Formula	Space group	Case	Method	Remark	Result	experimental value
Sc4O4IBr3	Cm	-	r²SCAN+D3(BJ)-ATM	-	ΔE_f -3.09 eV/atom	-
Hg2Zn3Se4Te	No. 160	ε_biax = +1% in the (0001) plane	r²SCAN+D4+SOC	doubtful: the gap is so narrow that the bands may be crossed or inverted	computed smallest direct gap 0.039 eV	-
MgHf2Ti	No. 123	-	LDA	-	volume per atom 19.7 Å^3/atom	-
SrTe3	No. 127	-	GLLB-SC	doubtful: the cell's symmetry or starting geometry may have kept it from a lower structure	orientationally averaged effective hole mass (harmonic average) 0.328 mₑ	-
AlB2-type MnB2	P6/mmm	+1.5% uniaxial strain along [1-100]	MACE-MPA-0 (machine-learned potential)	-	volume per atom 7.2 Å^3/atom	unstrained MnB2 (P6/mmm): volume = 7.93 Å³/atom (diffraction)
Cu4ZrS4	No. 121	ε_biax = +1.6% in the (110) plane	r2SCAN	-	(110) out-of-plane strain -1.189 %	-
ZrRhBi	F-43m	-2% biaxial strain in the (001) plane	PBEsol	-	volume per atom 21.0 Å^3/atom	-
β-V2O5	-	uniaxially strained by +1.2% along [100]	r²SCAN+D3(BJ)	-	longest O bond length in the first coordination shell 1.868 Å; average transverse strain -0.229 %	-
ScHf4Ti	Amm2	+1.2% biaxial strain in the (100) plane	HSE06	-	computed energy gap 0.00 eV	-
B2Cl3I3	No. 6	-	r²SCANh	-	computed energy gap 4.07 eV	-
Pd4SnBi	No. 216	-	rev-vdW-DF2	-	lowest ω_opt(Γ) (< 0 if imaginary) -93.36 cm^-1	-
ScY2AlN4	No. 82	-	MACE-MPA-0 (machine-learned potential)	without LO-TO splitting	highest phonon wavenumber at q = 0 (without LO–TO splitting) 591 cm^-1	-
LaSc3GaN5	No. 160	in the YSc3GaN5 lattice	r2SCAN	-	mean nearest-neighbour (NN) spacing 2.230 Å; ⟨d⟩ from the La site to its 6 NNs 2.465 Å	-
TaAu4	No. 87	-	PBEsol	-	electronic DOS in a window of about ±0.4 eV centered on the Fermi energy 0.658 states/eV per atom	-
HfGe2	Cmcm	+2% uniaxial strain along [001]	rev-vdW-DF2	-	lowest ω_opt(Γ) (< 0 if imaginary) 61.23 cm^-1	-
Sr2LaBiO6	R-3	-	HISS	without LO-TO splitting	highest phonon wavenumber at q = 0 (without LO–TO splitting) 693 cm^-1	-